Simulation summary

1. Ge3Te4 (R-3m), Co substituting for Ge (site 1 of 2), 1 in 12: rVV10 (remark: doubtful) substitution energy E_sub -0.44 eV
2. trigonal ordered SnS₁.₅Se₀.₅ (P3m1), tellurium replacing sulfur (Te_S) (site 4 of 6), substituted fraction x = 1/18: PBE0@PBE computed largest spacing between adjacent energy levels near the Fermi level 2.054 eV, computed occupied-unoccupied gap 2.054 eV
3. rhombohedral Sn₂ZnNi₄Y (R3̄m), (112̄0) surface, 10.5 Å thick film: DFT-HSE06 computed bandgap energy 0.00 eV
4. Al5P2Sb3 (R3m), (11-20) surface, 8.3 Å film: DFT-PBEsol E_vac − E_VBM 5.11 eV
5. tetragonal InSrN (P4/nmm), (100) surface, 7.7 Å thick film: DFT-r2SCAN CBM depth below vacuum 3.07 eV
6. Co2NiCu (P3m1), (11-20) surface, 7.4 Å film: DFT-r2SCAN γ_surf 2.36 J m-2
7. beta-TeI (C2/m): r²SCAN+D3(BJ) a 15.70 Å, cell parameter along the b axis 4.207 Å, unit-cell edge length c 12.24 Å, crystal density 5.391 g/cm^3, mean nearest-neighbour (NN) spacing 2.899 Å, lattice parameter β (conventional cell) 129.1 deg [experiment: a = 15.383, b = 4.182, c = 11.999 Å (crystal structure determination, on the paper's own axes), density = 5.57 g/cm³ (β, single crystal, observed density, direct density measurement)]
8. orthorhombic Cu₆Ag (Immm), (110) surface, 4.2 Å thick film: DFT-HSE06 (remark: doubtful: it includes the strain energy of another functional's geometry) γ_surf 1.15 J m-2
9. In6N3PAs2 (P31m), (10-10) surface, 5.8 Å film: DFT (LDA) CBM depth below vacuum 4.87 eV
10. monoclinic Ga₃AlTeS₂Se (Cm): PET-OMAD-S+D3(BJ) (machine-learned potential) E_f -0.56 eV atom⁻¹
11. tetragonal Sn₄Ni (P4/nbm), (100) surface, 12.5 Å thick film: HSE03 (remark: doubtful: it includes the strain energy of another functional's geometry) γ_surf 0.65 J m-2
12. tetragonal PdS (palladium monosulfide) (P4₂/mmc), (101) surface, 9.1 Å thick film: DFT-r2SCAN E_vac − E_VBM 5.70 eV
13. trigonal Pt₃HfMg₂ (P3̄m1): mBEEF (remark: doubtful: it includes the strain energy of another functional's geometry) E_f -1.05 eV atom⁻¹
14. Zn2Ge2P3As (C2): DFT-PBEsol conduction-band effective mass 0.22 m_e
15. monoclinic ordered Zr₀.₇₅Ti₁.₂₅Si (Pm): PET-OMat-S (machine-learned potential) E_f -0.68 eV atom⁻¹
16. monoclinic Nb₂Ta₈Zr (C2/m), (001) surface, 14.3 Å thick film: DFT-PBEsol work function 3.89 eV